crystal	space group	method	remark	volume [Å^3/atom]	expt.
Hf4IrAuSi4	P4/m	rMS-RPBEl	-	16.4	-
WMoCrC3	Amm2	PBEsol	doubtful: it relaxed to a cell whose proportions differ from the given one's by over 8%	9.6	-
Bi2In2GaSbSe9	Cm	r2SCAN+D3(BJ)	-	26.5	-
Fe2P2O7	P21/c	r2SCAN	-	11.0	volume 10.37 Å³/atom (296 K, diffraction)
YScIr	Pnma	r2SCAN+SOC	-	21.9	-
Ti2TaNbSe8	Cm	PET-OMAD-S (machine-learned potential)	-	24.1	-
Ta4Nb5	I4/mmm	PBEsol	-	17.6	-
CsTlTcFCl5	Imm2	PET-MAD-S 1.6 (machine-learned potential)	-	27.3	-